Ga4Al2N5P in R3, neutral N vacancy (site 1 of 3), 24-atom cell by DSH (remark: doubtful) => calculated largest spacing between adjacent energy levels near the Fermi level 1.457 eV
LiCNS in Pnma, Se substituting for S, 1 in 16 by HSE03+SOC => calculated largest spacing between adjacent energy levels near the Fermi level 4.453 eV, calculated energy of the lowest unoccupied state relative to the highest occupied state 4.453 eV
SnAgBaNaSe4 in I-4, strontium-for-sodium substitution (Sr_Na), 1/4 substitution by r2SCAN+SOC => calculated largest spacing between adjacent energy levels near the Fermi level 1.067 eV, calculated energy of the lowest unoccupied state relative to the highest occupied state 0.000 eV
ordered MoS1.5Se0.5 in R3m, neutral molybdenum vacancy (V_Mo) (site 1 of 4), simulation box of 36 atoms by HSE12s => calculated largest spacing between adjacent energy levels near the Fermi level 0.858 eV, calculated energy of the lowest unoccupied state relative to the highest occupied state 0.858 eV; vs measured: MoS1.5Se0.5 (alloy, P63/mmc): optical gap 1.79 eV (1 layer, photoluminescence)
Cs2SrMgBr6 in Fm-3m, La substituting for Sr, 25% La by DD-r2SCANH => calculated largest spacing between adjacent energy levels near the Fermi level 4.847 eV, calculated energy of the lowest unoccupied state relative to the highest occupied state 2.132 eV, net spin magnetisation per cell 1 μB, max. atomic spin moment ms 0.484 μB
HgCdMgTe3 in P-4m2, vanadium-for-cadmium substitution, 1/4 substitution by r2SCAN0 => calculated largest spacing between adjacent energy levels near the Fermi level 1.644 eV, calculated energy of the lowest unoccupied state relative to the highest occupied state 1.644 eV, net spin magnetisation per cell 3 μB, max. atomic spin moment ms 2.638 μB
Zn2La2AsSbO2 in P4mm, cadmium-for-zinc substitution (Cd_Zn), 1/8 substitution by HISS+SOC => calculated largest spacing between adjacent energy levels near the Fermi level 0.997 eV, calculated energy of the lowest unoccupied state relative to the highest occupied state 0.997 eV
Zn3MoN4 in Pmn21, Ga substituting for Zn (site 2 of 2), 1 in 12 by HSE (remark: doubtful: a hybrid seldom loses a moment, so this one has probably kept a false state from its start) => calculated largest spacing between adjacent energy levels near the Fermi level 3.151 eV, calculated energy of the lowest unoccupied state relative to the highest occupied state 0.000 eV, net spin magnetisation per cell 0.000 μB, max. atomic spin moment ms 0.000 μB
Zn2RbBO3Cl2 in R32, cadmium-for-zinc substitution (Cd_Zn), x_Cd = 12.5% by HSE => calculated largest spacing between adjacent energy levels near the Fermi level 5.269 eV, calculated energy of the lowest unoccupied state relative to the highest occupied state 5.269 eV; vs measured: undoped Zn2RbBO3Cl2 (R32): optical gap 6.26 eV (UV absorption)
thortveitite (scandium pyrosilicate), zinc-for-scandium substitution (Zn_Sc), 1/6 substitution by HSE => calculated largest spacing between adjacent energy levels near the Fermi level 5.886 eV, calculated energy of the lowest unoccupied state relative to the highest occupied state 0.243 eV, net spin magnetisation per cell 1 μB, max. atomic spin moment ms 0.268 μB
Ge2Bi2Te5 in P1 by GGA-PBEsol => calculated largest spacing between adjacent energy levels near the Fermi level 0.235 eV, calculated energy of the lowest unoccupied state relative to the highest occupied state 0.235 eV
Mo3Mg2O8 in P63mc, tantalum-for-magnesium substitution (Ta_Mg) (6-fold site), 1/4 substitution by GGA-PBEsol (remark: doubtful: a label or description may not fit the structure that was computed) => calculated largest spacing between adjacent energy levels near the Fermi level 0.296 eV, calculated energy of the lowest unoccupied state relative to the highest occupied state 0.000 eV
Nb3HfO6 in R-3, zirconium-for-hafnium substitution (Zr_Hf), 1/4 substitution by DD-RSH-CAM => calculated largest spacing between adjacent energy levels near the Fermi level 2.401 eV, calculated energy of the lowest unoccupied state relative to the highest occupied state 2.401 eV
Mg2Zn3S3Te2 in R3m by GW (G0W0@PBEsol) => calculated largest spacing between adjacent energy levels near the Fermi level 1.580 eV, calculated energy of the lowest unoccupied state relative to the highest occupied state 1.580 eV
burnt lime, silver-for-calcium substitution (Ag_Ca), 1/27 substitution by HSE => calculated largest spacing between adjacent energy levels near the Fermi level 3.947 eV, calculated energy of the lowest unoccupied state relative to the highest occupied state 0.632 eV, net spin magnetisation per cell 1 μB, max. atomic spin moment ms 0.351 μB; vs measured: undoped CaO (Fm-3m): band gap 7.03 eV
bromide of Millon's base (Hg2NBr), chlorine-for-bromine substitution (Cl_Br) (11-fold site), 1/8 substitution by HSE (remark: doubtful: two programs disagree under PBEsol) => calculated largest spacing between adjacent energy levels near the Fermi level 2.096 eV, calculated energy of the lowest unoccupied state relative to the highest occupied state 2.096 eV